Within r²SCAN, Tl2CrHf2S6 [C2/m] is found to have a net magnetic moment μ of 0.00 Bohr magnetons per atom.
Within r²SCAN, CuNiCr4Se8 [F-43m] is found to have a net magnetic moment μ of 0.67 Bohr magnetons per atom.
Within r2SCAN+rVV10, Na3La2NpS6 [C2/m] is found to have a net magnetic moment μ of 0.00 Bohr magnetons per atom.
Within r²SCAN, Sc2CoCuSn2 [P3m1] is found to have a net magnetic moment μ of 0.00 Bohr magnetons per atom.
CuMg(SO4)2 [P21/c] was studied in r²SCAN, where its net magnetic moment μ equals 0.00 Bohr magnetons per atom.
Within r2SCAN+U, manganese dioxide [Pbcn] is found to have a net magnetic moment μ of 0.00 Bohr magnetons per atom.
LaMnInS3 [Pnma] was studied in r²SCAN, where its net magnetic moment μ equals 0.00 Bohr magnetons per atom.
Within r2SCAN+U, Na2SrNpF8 [I-4m2] is found to have a net magnetic moment μ of 0.25 Bohr magnetons per atom.
RbGd(SO4)2·H2O [P21/c] was studied in r²SCAN, where its net magnetic moment μ equals 0.47 Bohr magnetons per atom.
CeTcIrSi2 [I-4m2] was studied in r²SCAN, where its net magnetic moment μ equals 0.21 Bohr magnetons per atom.
Zr4Co7Ga6 [Im-3m] was studied in r²SCAN, where its net magnetic moment μ equals 0.00 Bohr magnetons per atom.
UCo3 [R-3m] was studied in r²SCAN, where its net magnetic moment μ equals 0.34 Bohr magnetons per atom.
Within r2SCAN+U+rVV10, Cs2HgMnCl6 [Fm-3m] is found to have a net magnetic moment μ of 0.00 Bohr magnetons per atom.
Ti2NbFe [P4/mmm] was studied in r²SCAN, where its net magnetic moment μ equals 0.07 Bohr magnetons per atom.
Within r2SCAN+rVV10, La2Bi7O14 [P1] is found to have a net magnetic moment μ of 0.00 Bohr magnetons per atom.
Experiment gives SrFe0.5Ni0.5O3 (alloy, Pm-3m) a saturation moment per atom of 0.36 μB (5 K, SQUID magnetometry). Within r2SCAN+U, Sr2NiFeO6 [Fm-3m] is found to have a net magnetic moment μ of 0.47 Bohr magnetons per atom.
Within r²SCAN, Ga-1212 Sr2EuCu2GaO7 is found to have a net magnetic moment μ of 0.46 Bohr magnetons per atom.
Ba5ScTi4O15 [Cm] was studied in r²SCAN, where its net magnetic moment μ equals 0.04 Bohr magnetons per atom.
ZrTiMoO6 [Pc] was studied in r2SCAN+U, where its net magnetic moment μ equals 0.22 Bohr magnetons per atom.
Within r2SCAN+U, Ra2CoReO6 [Fm-3m] is found to have a net magnetic moment μ of 0.20 Bohr magnetons per atom.
Within r²SCAN, V4Mn3Co [Pmmm] is found to have a net magnetic moment μ of 0.20 Bohr magnetons per atom.
Fe7Ga12 [P-1] was studied in r²SCAN, where its net magnetic moment μ equals 0.79 Bohr magnetons per atom.
Mn4N3 [I4/mmm] was studied in r²SCAN, where its net magnetic moment μ equals 0.11 Bohr magnetons per atom.
Mo3S3I [R-3] was studied in r²SCAN, where its net magnetic moment μ equals 0.11 Bohr magnetons per atom.